First-principles data

Gd2CuO4 in I4/mmm, at 4 GPa
functional: HSE06
remark: doubtful: a missing or small moment may come from starting with too little spin, or none
calculated band gap: 0.00 eV
experiment: Gd2CuO4 (I4/mmm) at ambient pressure: band gap 1.41 eV (powder, diffuse reflectance)

NbCuAl in Imma
functional: PBEsol+SOC
density of states within about 0.2 eV of the Fermi level: 0.527 states/eV per atom

SnSiP$_2$ in I-42d, #122
functional: r2SCAN+D3(BJ)
remark: doubtful: it includes the strain energy of another functional's geometry
formation energy: 0.05 eV/atom

RuNi3Cu4 in Cmm2
functional: HISS
calculated band gap: 0.00 eV